Q: What does PBEsol+D3(BJ) give for ordered Zn0.5Cd0.5CO3 [#148]?
A: The excess enthalpy over a mechanical mixture of R-3c CdCO3 and R-3c ZnCO3 is -0.353 meV atom⁻¹.

Task: estimate the DFT (PBE) result for ordered Cs0.5K0.5F (110) [#123] (d_slab = 8.8 Å).
Answer: computed direct band gap 4.411 eV

Q: What does r2SCAN+D3(BJ) give for Au2AgSn (001) [#63] (d_slab = 4.9 Å)?
A: The work function φ is 4.5 eV.

Q: What does PET-OMat-S (machine-learned potential) give for Sn2SiGe3 [#156]?
A: The lowest zone-center optical phonon frequency (negative if imaginary) is 39.19 1/cm.

Task: estimate the PET-MAD-S 1.6 (machine-learned potential) result for Li2La2Ge3 [#63].
Answer: ΔEf -0.8 eV per atom

Q: What does DFT (PBE) give for the (10-10) facet of HfN (hafnium mononitride) [#194] (d_slab = 8.2 Å)?
A: The γ_surf is 2.0 J/m2.

Task: estimate the SCAN result for ordered In0.5Al0.5As0.5Sb0.5 (11-20) [#160] (d_slab = 4.4 Å) (remark: doubtful: it includes the strain energy of another functional's geometry).
Answer: γ_surf 0.5 J/m2

Q: What does DFT (PBEsol) give for ordered Ga0.5Al0.5As0.5Sb0.5 [#156]?
A: The V/N is 26 Å3/atom.

Task: estimate the DFT (PBEsol) result for zinc blende tin monocarbide (110) (H-terminated 8.9 Å slab).
Answer: VBM depth below vacuum 4.5 eV

Task: estimate the HSE06@PBE result for corundum-type lutetium(III) sulfide (0001) (d_slab = 9.0 Å).
Answer: VBM depth below vacuum 7.8 eV

Task: estimate the MACE-MPA-0 (machine-learned potential) result for SnGeSb2Te2Se3 [#8].
Answer: ΔEf -0.2 eV per atom

Task: estimate the SevenNet-l3i5 (machine-learned potential) result for Rb at the K position in KO₃Br [R3m] (on 1 of 7 sublattice sites).
Answer: substitutional energy 0.0 eV

Q: What does DFT (PBE) give for the (11-20) surface of HgZnTe2 [P3m1] (6.8 Å film)?
A: The computed band gap is 1.4 eV.

Q: What does DFT (PBEsol) give for α-vanadia?
A: The a-axis lattice constant is 3.549 Å, the unit-cell parameter b is 11.56 Å, the length of lattice vector c is 4.339 Å, the crystallographic density Dx is 3.394 g/cm³, the average nearest-neighbour interatomic distance is 1.691 Å and the separation of the closest pair of atoms is 1.578 Å.
As measured, it has a = 11.512, b = 4.371, c = 3.564 Å (alpha, orthorhombic layered, Pmnm setting, X-ray diffraction, on the paper's own axes) and a density of 3.35 g/cm³ (orthorhombic).

Q: What does HSE06@PBE give for SnS2 (tin(IV) sulfide) [#227]?
A: The computed band gap is 2.0 eV.
Experiment gives SnS2 (hexagonal, P-3m1) a band gap of 2.22 eV (300 K).

Q: What does PET-OMAD-S (machine-learned potential) give for a neutral Hf vacancy in HfNbAlC [P-3m1] (32-atom cell, from the pure elements)?
A: The formation energy E_f is 5.2 eV.